First-principles data

PBEsol run on FeVO₃ (space group R3c), biaxial ε∥ = -1.5%, (0001) plane (remark: doubtful) finished: cell volume per atom = 9.5 Å3/atom
r2SCAN run on ScIn2YN4 (space group P3m1), -3% biaxial strain in the (11-20) plane finished: cell volume per atom = 15.4 Å3/atom
PET-OMat-S (machine-learned potential) run on SbAgSn2Al2 (space group P-6m2) finished: cell volume per atom = 23.2 Å3/atom
PET-OMat-S (machine-learned potential) run on pyrite-type ruthenium(IV) sulfide (space group Pa3̄), biaxial ε∥ = +0.75%, (001) plane finished: cell volume per atom = 15.2 Å3/atom [experimental value: unstrained RuS2 (Pa-3): volume 14.72 Å³/atom (diffraction)]
SevenNet-0 (machine-learned potential) run on YScGa2O6 (space group P-3m1) finished: cell volume per atom = 12.1 Å3/atom
PBE run on CaCdCo2Al8 (space group Cmmm) finished: cell volume per atom = 18.1 Å3/atom
LDA run on Sc₂AlGaO₆ (space group Cm) finished: cell volume per atom = 11.2 Å3/atom
PBEsol run on Sr₂CrSnO₆ (space group Fm3̄m) finished: cell volume per atom = 12.2 Å3/atom